First-principles data

When Be4Se3S [P-4m2] is calculated with Boltzmann equation in r2SCAN+rVV10, the coherence fraction κC/(κP + κC) at 300 K from r2SCAN BTE calculations is 0.17 %, the max-to-min anisotropy ratio of the phonon thermal conductivity at 300 K from r²SCAN BTE calculations is 1.50, the lattice contribution to the thermal conductivity along the least conducting axis at 300 K, calculated by solving the BTE with the r²SCAN functional is 50.72 W/(m·K), the r2SCAN Boltzmann-equation mean phonon linewidth relative to frequency at 300 K is 0.24 %, the mean κ_lat at T = 300 K obtained by solving the phonon Boltzmann equation with r2SCAN force constants is 67.54 W/(m·K) and the average κ_lat (r2SCAN+vdW, 300 K, grain size 20 nm) is 9.48 W/(m·K).

When YS [Pm-3m] is calculated with DFT (r2SCAN), the volume is 20 A^3/atom. When YS (Fm-3m) is measured, the volume is 20.65 Å³/atom (diffraction).

We ran DFT (r2SCAN) on AgInSnS₄ [Imma, no. 74] and found that its E_f is -0.6 eV/atom.

We ran DFT (r2SCAN) on Rh₃Sb [Pm3̄m, no. 221] and found that its bulk modulus is 227 GPa.

When the (102) face of Fe₂Ir [I4/mmm, no. 139] is calculated with DFT (r2SCAN), the WF is 4.6 eV.

When YSb₃S₆ [P2₁/m, no. 11] is calculated with r2SCAN+rVV10, the phonon mean free path at 50% cumulative lattice thermal conductivity at 300 K (BTE, r2SCAN) is 21.9 nm, the lattice contribution to the thermal conductivity at 300 K (directional average, single isotope per element, r2SCAN + BTE) is 1.63 W/(m·K), the relative weight of four-phonon processes in the scattering of heat-conducting phonons at 300 K (r2SCAN Boltzmann transport) is 13.7 % and the lattice contribution to the thermal conductivity at 300 K, maximized over direction (Boltzmann equation, r2SCAN functional) is 3.04 W/(m·K).

We ran DFT (r2SCAN) on Nd₃CuGeS₇ [P6₃, no. 173] and found that its volumetric mass density is 5.01 g/cm3 and its decomposition energy ΔEd (compound minus competing phases) is -52 meV per atom. When it is measured, the density is 5.123 g/cm³ (hexagonal, calculated from X-ray cell).

We ran r2SCAN+rVV10 on rhombohedral BiAlO₃ [R3c, no. 161] and found that its lattice contribution to the thermal conductivity at 300 K, maximized over direction (Boltzmann equation, r2SCAN functional) is 5.30 W/(m·K).

When the (111) face of LaPdSi₂ [Cmcm, no. 63] is calculated with DFT (r2SCAN), the γ_surf is 1.2 J/m².

We ran DFT (r2SCAN) on the (110) face of KSc₂F₇ [Cmmm, no. 65] and found that its γ_surf is 0.4 J/m².

When the (022̄1) face of In₇Te₁₀ [R32, no. 155] is calculated with DFT (r2SCAN), the γ_surf is 0.3 J/m².

When CaBi₂Se₄ [R3̄m, no. 166] is calculated with strained cells' levels (r2SCAN, without spin-orbit coupling), the valence-band deformation potential is 4.5 eV.